When TaMo2ReS8 [P3m1] is calculated with PBE+D3(BJ), the calculated density is 6.432 g/cm^3, the ⟨dNN⟩ is 2.413 angstrom, the cell length a is 3.201 angstrom, the c-axis lattice parameter is 23.72 angstrom and the average distance from the Ta site to its 6 nearest neighbors is 2.446 angstrom.

We ran SevenNet-l3i5 (machine-learned potential) on InGaAl2N4 [Cm, No. 8] (-2.4% axial strain in the [010] direction) and found that its volume is 12.0 Å³/atom.

When LiGaO2 [P4/mmm, No. 123] (-0.8% axial strain in the [001] direction) is calculated with LDA, the average electron effective mass is 0.21 m₀.

When h-BN is calculated with LDA, the arithmetic mean of the Voigt and Reuss shear moduli is 95.13 GPa, the Hill-averaged Young's modulus is 232.2 GPa, the elastic constant C11 is 904.1 GPa, the elastic constant C12 is 206.9 GPa and the elastic constant C13 is -2.39 GPa. As measured, it has a Young's modulus of 33.9 GPa (hexagonal, ceramic, 296 K, hot-pressed, anisotropic, perpendicular direction), a C11 of 811 GPa (hexagonal layered, inelastic x-ray scattering) and a C12 of 150 GPa (hexagonal, pyrolytic). As measured, BN (cubic (c-BN), F-43m) has a shear modulus of 405 GPa.

We ran HSE06@PBE on Ca2SeSO6 [Pmn21] (+3.6% biaxial strain in the (001) plane) and found that its computed Eg^dir is 5.866 eV.

We ran PET-OMAD-S (machine-learned potential) on a sheet of BiSbSeTe2 (+2% biaxial strain in its plane) and found that its energy difference ΔE with respect to the unstrained lattice is 4.695 meV atom⁻¹ and its avg. in-plane σ2D (tension > 0) is 1.179 N/m.

When In2Al5P7 [I-4m2] is calculated with PBEsol, the volume is 21.8 Å³/atom.

We ran PBE on NaPO3 [R-3c, No. 167] (-1.5% (0001) biaxial strain) and found that its volume is 14.3 Å³/atom. As measured, unstrained NaPO3 (P21/c) has a volume of 13.12 Å³/atom (diffraction).

We ran PBEsol on V6SiAs [Pm-3, No. 200] (-1.5% uniaxial deformation along [001], cell otherwise fixed) and found that its near-Fermi-level density of states (DOS, window half-width ≈ 0.2 eV) is 1.052 states/eV per atom.

We ran B3LYP on LaYO3 [P3m1, No. 156] and found that its computed Eg^dir is 6.381 eV.

When TiO2-II [Pbcn, No. 60] is calculated with PBEsol, the E_form is -3.15 eV atom⁻¹. Experimentally, TiO2 (rutile, P42/mnm) has a formation enthalpy of -219 kcal/mol, or -3.17 eV/atom (298 K).

We ran PBEsol on ZnSiN2 [R-3m, No. 166] (remark: doubtful) and found that its E_form is -0.47 eV atom⁻¹.